As measured, AgO (P21/c) has a formation enthalpy of -12 kJ/mol, or -0.063 eV per atom (at 298 K). At the r2SCAN level, tetragonal AgO shows a formation energy of -0.15 eV/atom.
In experiments on ZnBr2 (ZnCl2 type), the formation enthalpy is -329 kJ/mol. According to r2SCAN, ZnBr2 in P41212, No. 92 has a formation energy of -1.02 eV/atom.